First-principles data

[PBE] trigonal Hf₃SeS₅ (space group #157), nanosheet, 1 layer: electron affinity (EA) = 5.17 eV
[PBEsol] CoPt3Al6 (space group P3m1), neutral Co-on-Al antisite (site 4 of 6), 30-atom cell: average DOS within approximately ±0.4 eV of the Fermi level = 0.457 states/eV per atom, spin polarization ratio near the Fermi energy = -16.40 %, net spin magnetization integrated over the cell = 1.948 μB, maximum local spin moment = 1.695 μB
[BLYP] rhombohedral In₂Ga₂AlSb₅ (space group #160), (112̄0) surface, 6.8 Å film: valence band maximum below the vacuum level = 4.28 eV
[SevenNet-0 (machine-learned potential)] Al4SiO8 (space group C2/m), (001) surface, 7.4 Å film: surface energy = 1.42 J/m^2
[PBE] thortveitite (Sc2Si2O7) (space group C2/m), (110) surface, 5.1 Å film: valence band maximum below the vacuum level = 7.08 eV
[PW91] orthorhombic WMo (space group #47), (001) surface, 4.4 Å film: average DOS within approximately ±0.2 eV of the Fermi level = 1.005 states/eV per atom
[PBEsol] orthorhombic MnCoP (space group #62), (010) surface, 5.1 Å film: electron work function = 4.67 eV
[r²SCAN+D3(BJ)] Sn3SSe5 (space group Cm), sheet, 4 layers (remark: doubtful): electron affinity (EA) = 5.18 eV
[MACE-MPA-0 (machine-learned potential)] BaCu2B2O6 (space group I4/mcm) (remark: not the ground state): ΔEf = -2.04 eV/atom
[PBE+D3] GeP (space group C2/m), Si substituting for Ge (site 3 of 3), 1 in 18: calculated maximum bandgap in the neighbourhood of the Fermi energy = 0.362 eV, calculated occupied-unoccupied gap = 0.362 eV [lab value: undoped GeP (C2/m): band gap 0.9 eV]
[GW (G₀W₀@PBE)] zinc-blende AlAs (space group F-43m): calculated energy band gap = 1.97 eV [lab value: band gap 2.2 eV (0 K)]
[optB88-vdW] trigonal W₂SSe₃ (space group #156), As-for-S substitution (As(S)), 1 in 4: calculated maximum bandgap in the neighbourhood of the Fermi energy = 0.514 eV, calculated occupied-unoccupied gap = 0.000 eV